Computed values

Formula	Space group	System	Theory	Result	expt.
Al3AuMg2	P6_3/mmc	-	DFT-r2SCAN	mean atomic volume 17.7 A^3/atom	-
PdCs2P2	Cmcm	-	DFT-r2SCAN	ε∞ 6.68	-
HgC2N2	I-42d	-	r2SCAN, of the electrons alone, at long wavelengths	optical birefringence 0.171; n 1.644	refractive index = 1.645 (at 589 nm, 298 K)
PtRhMgSc	P4/nmm	-	DFT-r2SCAN	unscreened plasma frequency ωp from the r²SCAN functional 4.55 eV; phonon contribution to the resistivity at 77 K (Ziman formula, r2SCAN meta-GGA) 1.41 μΩ·cm; phonon-limited temperature coefficient of resistivity α (r2SCAN, 300 K) 0.36 % per K; electron mean free time in the Drude model at 300 K 29.3 fs; ρ_max/ρ_min over crystal directions in r2SCAN 1.42; electrical resistivity due to phonon scattering at 300 K in the direction of highest conductivity, calculated with r²SCAN 6.46 μΩ·cm	-
fluorite cadmium fluoride	-	-	r2SCAN+rVV10	formation energy from the elements -2.53 eV per atom	formation enthalpy = -700 kJ/mol, or -2.42 eV/atom (298 K, thermochemical tables)
AlNi4Li2Si	P4/mmm	-	DFT-r2SCAN	electron-phonon resistivity at 300 K 7.4 μΩ·cm	-
B2 AlPd	Pm-3m	-	DFT-r2SCAN	mean atomic volume 14.2 A^3/atom	-
MgLi4N2	I4_1/amd	-	DFT-r2SCAN	formation energy from the elements -0.51 eV per atom	-
CuY	Cmcm	-	DFT-r2SCAN	mean atomic volume 21.5 A^3/atom	-
K2HgO2	I4/mmm	-	DFT-r2SCAN	formation energy from the elements -1.21 eV per atom	-
Pt5P2	C2/c	-	DFT-r2SCAN	mass density 15.91 g/cc; formation energy with respect to competing phases -104 meV atom⁻¹; cohesion energy 5.47 eV per atom; total density of states (TDOS) at EF 0.40 per eV per atom	-
MgCd(OH)4	P-3m1	-	r2SCAN+rVV10	average electron effective mass 0.42 mₑ	-
CaMg2GaN3	Cm	-	r2SCAN, of the electrons alone, at long wavelengths	n 2.307; optical birefringence 0.105	-
SrRa2I6	P-62m	-	r2SCAN+rVV10	magnetic moment per atom 0.00 μB per atom	-
Rb2NO2Br	Amm2	-	DD-r2SCANH with spin-orbit coupling	DD-r2SCANH minimum direct gap minus fundamental gap 0.09 eV	-
Ti2PbCaO6	Pmc2_1	-	r2SCAN+rVV10	mean atomic volume 11.7 A^3/atom	-
ThCBr	C2/m	-	r2SCAN+rVV10	mean atomic volume 23.4 A^3/atom	-
bismuth tellurochloride	Pnma	-	DFT-r2SCAN	ε∞ 9.80	-
PdNa2As	Cmcm	-	r2SCAN+rVV10	mass density 4.52 g/cc; cohesion energy 2.91 eV per atom; total density of states (TDOS) at EF 0.566 per eV per atom	-
Ir3Rh2Sr2B4	F222	-	anisotropic Eliashberg theory in r2SCAN	superconducting transition temperature from anisotropic Eliashberg theory with the r2SCAN functional 12.2 K	-
CuKO	Cmcm	-	a calculation of effective masses (r2SCAN on HSE06's structure, without spin-orbit coupling)	smallest principal effective mass of holes 0.34 mₑ; vertical energy spacing from the valence band edge to the next band below 0.30 eV	-
sodium metavanadate	Cc	-	DFT-r2SCAN	mass density 3.68 g/cc; cohesion energy 5.30 eV per atom	NaVO3 (β, metamunirite, Pnma): density = 2.877 g/cm³ (synthetic, specific gravity)
SrRh2GeSi	I4mm	-	DFT-PBEsol	ρ(300 K) for 8 nm × 8 nm wire 24.2 μΩ·cm	-
Na2Pd	I4/mmm	no spin	DFT-r2SCAN	mean atomic volume 23.4 A^3/atom	-